Task: estimate the DFT-r2SCAN result for MgHfN2 in I41/amd (+2.4% uniaxial strain along [100]).
Answer: mean atomic volume 11 Å3/atom

In experiments on O2 Zr1 (monoclinic, P21/c), the smallest direct gap is 5.3 eV (electron energy loss spectroscopy).
Task: estimate the ωB97X result for O2 Zr1 in Pca2<sub>1</sub>.
Answer: calculated min. direct gap 10.90 eV